| compound | space group | system | expt. | theory | remark | ion-clamped dielectric constant |
|---|---|---|---|---|---|---|
| BaFeF4 | Cmc2_1 | - | - | RPBE | - | 2.59 |
| BaMnO3 | P6_3mc | - | - | RPBE | - | 5.38 |
| CaTe2O5 | P2_1/c | - | - | HSEsol | - | 3.42 |
| alpha-SnS | Pnma | on the r2SCAN+rVV10 structure | electronic permittivity 19 (single crystal, along b, 300 K, oscillator fit to polarised far-infrared reflectivity) | HSE | on the structure from r²SCAN+rVV10 | 11.9 |
| BaEr2CuO5 | Pnma | - | - | BLYP | - | 6.21 |
| layered perovskite Sr2TiO4 | - | - | electronic permittivity 4.5 (powder, infrared reflectivity fit) | r2SCAN+D3 | - | 4.55 |
| sphalerite-type CdTe | - | - | electronic permittivity 7.1 (zincblende, 300 K) | HSE06+D3 | - | 7.01 |
| LiGdF4 | I4_1/a | lattice parameters and atomic positions from r2SCAN+D3 | - | HSE | on the structure from r²SCAN+D3 | 2.24 |
| SmPO4 | P2_1/c | - | - | RPBE | - | 3.44 |
| double perovskite Ba2GdNbO6 | I4/m | lattice parameters and atomic positions from r2SCAN+D3 | - | HSE | on the structure from r²SCAN+D3 | 4.28 |
| rocksalt BaS | Fm-3m | - | electronic permittivity 4.5 (rock-salt) | GGA-PBE | - | 4.74 |
| Ca4PrO(BO3)3 | Cm | - | - | BLYP | - | 3.14 |
| α-KNO3 | Pnma | - | - | r²SCAN | - | 2.08 |
| phenacite-type Li2MoO4 | - | - | - | PBE+D3 | - | 2.89 |
| double perovskite Ba2CoWO6 | - | - | - | PBE+U | - | 5.07 |
| La2MgTiO6 | P2_1/c | - | - | GGA-PBEsol | - | 5.26 |
| BiTaO4 | Pnna | - | - | r2SCAN0 | - | 4.76 |
| trigonal Se | P3221 | - | electronic permittivity 8 (in the basal plane, 298 K, crystalline) | GGA-PBEsol | - | 23.4 |
| hexagonal perovskite Ba3MgSb2O9 | - | - | - | revPBE | - | 3.96 |
| double perovskite Ca2AlNbO6 | - | - | - | r²SCAN | - | 4.22 |
| BaCoF4 | Cmc21 | - | - | GGA-PBEsol | - | 3.27 |
| BaCuB2O5 | C2 | - | - | PBE+D3 | - | 4.04 |
| rocksalt NiO | - | at the r2SCAN+U geometry | electronic permittivity 5.4 | r2SCAN+U with independent particles and r2SCAN+U's gap | - | 5.34 |
| RbTiO(AsO4) | Pna21 | on the r2SCAN+D4 structure | - | r²SCAN | - | 3.59 |
| celestine (SrSO4) | Pnma | with r2SCAN cell and atomic positions | - | r2SCAN with independent particles and HSE06's gap | - | 2.73 |
| LiCuVO4 | Imma | on the r2SCAN+D3 structure | - | HSE | on the structure from r²SCAN+D3 | 4.28 |
| lithiophilite (LiMnPO4) | - | at the r2SCAN+U geometry | - | HSE | on the structure from r²SCAN+U | 2.79 |
| chalcopyrite CdGeP2 | - | - | electronic permittivity 9.85 (chalcopyrite) | r²SCAN | - | 10.7 |
| rocksalt CsF | Fm-3m | with r2SCAN cell and atomic positions | electronic permittivity 2.17 (low temperature) | HSE | on the structure from r²SCAN | 2.22 |
| 2H-MoSe2 | - | - | electronic permittivity 17.1 (2H, in the basal plane, infrared reflectivity) | B3LYP | it relaxed far from the starting structure | 8.10 |
| rocksalt CaO | Fm-3m | with r2SCAN cell and atomic positions | electronic permittivity 3.33 (rocksalt) | r2SCAN with independent particles and r2SCAN's gap | - | 3.56 |
| Ba(N3)2 | P21/m | - | - | HSEsol | - | 2.95 |